Compound & Space group & System & Method & Remark & Result & expt. \\
\hline
gas-phase ion-pair formation e⁻ + HfCp(OMe)2 → Hf(OMe)2⁺ + Cp⁻ + e⁻ & - & - & ωB97M-V//ωB97X-D3(BJ) & not checked against measurements & thermodynamic threshold (T = 0 K) 8.62 eV & - \\
AlAs & F4̄3m, no. 216 & CTB on (111), rotation twin, stretched 3% perpendicular to the twin plane, work against the corresponding constant stress counted & PBEsol on r2SCAN geometries & not checked against measurements & planar fault energy 4.1 mJ/m² & - \\
the reaction O3* → O2* + O* on Ru(0001) precovered with 1.3 PhEt per nm² & - & 1.59 nm² cell, PhEt: ethylbenzene & harmonic transition-state theory on optB88-vdW//rev-vdW-DF2 & the same calculation in rev-vdW-DF2 missed its lab check on clean surfaces' barriers; an adsorbed state may be short-lived; no saddle, as the path falls straight to the products; may be too fast, as any rise to the separated fragments isn't counted; a reactant or product has no intact minimum & log10 of the reverse rate coefficient in s⁻¹ per surface site at 300 °C, for unit coverages of the reacting species -14.1 & - \\
the reaction NH2NH* → NHNH* + H* on W(110) & - & - & RPBE//rev-vdW-DF2 & not checked against measurements & reaction energy at infinite separation of the adsorbed species -0.71 eV & - \\
Ga,Nb-codoped polar orthorhombic ZrO₂ (Pca2₁) with 3.12% Ga and 3.12% Nb on the cation sites & - & zero external stress, single Zr₃₀GaNbO₆₄ SQS cell, concerted ferroelectric switching via tetragonal geometry & r2SCAN+rVV10 & - & average anion displacement relative to the cations 0.548 angstrom; Z* of an anion averaged over its travel -1.97 e & - \\
gas-phase dissociative ionization e⁻ + SnH2Me2 → SnH2Me + CH3⁺ + 2 e⁻ & - & - & B2GP-PLYP-D3(BJ)//ωB97X-D3(BJ) & not checked against measurements & thermodynamic threshold (T = 0 K) 12.68 eV & - \\
O-substituted wurtzite Al₀.₇₅Sc₀.₂₅N (anion-site fraction 12.5%) with compensating cation vacancies (cation-site fraction 4.17%) & - & σ = 0, Al₃₄Sc₁₂N₄₂O₆ SQS (one configuration), homogeneous P reversal, wurtzite → h-BN-like → inverted wurtzite & r2SCAN+rVV10 & - & Ps along c (ΔP/2) 106.5 μC/cm²; average anion displacement relative to the cations 1.037 angstrom; Z* of an anion averaged over its travel -2.88 e & - \\
Pnma Rh2Si(010) with one adsorbed H atom per cell & - & 80 Å² surface cell & r2SCAN + Boltzmann transport & this method missed its lab check on pure metals; a wider cell would probably scatter more & 1 - p (0 for a specular surface) 0.540; resistivity increase due to surface scattering times film thickness, per surface, for thick films, averaged over the direction of current flow 12.69 μΩ cm nm; resistivity size-effect coefficient per surface, Δρ × t, thick-film limit, transport along [100] 17.09 μΩ cm nm; resistivity size-effect coefficient per surface, Δρ × t, thick-film limit, transport along [001] 8.28 μΩ cm nm; cross section for diffuse scattering per defect 7.9 Å²; rise in ρd above the clean-surface value, normalised to one defect per nm² 1.85 μΩ cm nm & - \\
gaseous Ta(OMe) & - & name: methoxotantalum & PBE0-D3(BJ)//ωB97X-D3(BJ) & the singlet is spin-contaminated, so the true gap is probably about twice this & ΔE_elec(singlet − triplet) 0.32 eV & - \\
HfO₂ in the tetragonal P42/nmc structure with Sr replacing 6.25% of the cations, charge-balanced by vacancies on 3.12% of the O sites & - & coherent with the (001) plane of the polar phase at 0% biaxial strain, in its own most stable orientation, one SQS supercell (Hf₃₀Sr₂O₆₂) & PBEsol & not checked against measurements; the tetragonal cell is distorted, and is tetragonal only on average & tr(ε∞)/3 5.01 & - \\
NaSi₆ & Cmcm, no. 63 & c > b > a & r2SCAN & - & a 4.067 angstrom; b lattice parameter 10.612 angstrom; lattice constant c 12.356 angstrom & a = 4.081, b = 10.579, c = 12.275 Å (on the paper's own axes) \\
bond-breaking step that turns adsorbed CH₃CHCHC(CH₃)O into adsorbed CH₃CCHC(CH₃)O plus hydrogen adatom on Al/Ni-terminated NiAl(110) & - & - & rev-vdW-DF2 & not checked against measurements & reaction energy at infinite separation of the adsorbed species 0.31 eV & - \\
bare Mo(110) slab & - & reaction Al(iBu)3 → Al(iBu)2* + iBu* (Al(iBu)3 = triisobutylaluminium), 1.54 nm² of surface per supercell & rev-vdW-DF2//r2SCAN+rVV10 & not checked against measurements & ΔE_rxn (separated reactants → adsorbed products) -3.26 eV & - \\
subsurface interstitial N under the Al-terminated θ-CuAl2(001) surface & - & the most weakly bound atom of an adsorbed layer of 9.6 N atoms/nm² (7 per cell), with the others left on the surface, most stable site up to 2.15 Å deep & BEEF-vdW on rescaled rev-vdW-DF2 geometries & the same calculation in rev-vdW-DF2 missed its lab check on pure metals; the layer reconstructs the surface, and other reconstructions may be lower; a whole plane shifted sideways, so it may depend on the slab's size; metastable, as a structure with another adatom moved lies lower; reference state: metastable, as a structure with another adatom moved lies lower & relative energy vs. surface N -0.59 eV & - \\
WO₃ & P2₁/c, no. 14 & Ge_W center & r2SCAN & this charge state isn't settled & net atomic charge of Ge from Bader analysis, defect charge state -3 2.64 e & - \\
amorphous Ga2O3 & - & O atom (bonded to 3 Ga; 2.39 Å from the defect) at an O vacancy holding one H (charge -1; as H on metal; the missing O was bonded to 3 Ga; nearest metals Ga at 1.1 Å, Ga at 1.6 Å, Ga at 2.5 Å, Ga at 3.1 Å and Ga at 3.4 Å) & LAK on r2SCAN geometries & such values missed their lab check; a learned potential made the glass; metals trap two of the electrons, and in HSE06 such forms are almost never as stable as charge +1 & electric quadrupole coupling constant C_Q of the O-17 nucleus 6.32 MHz & - \\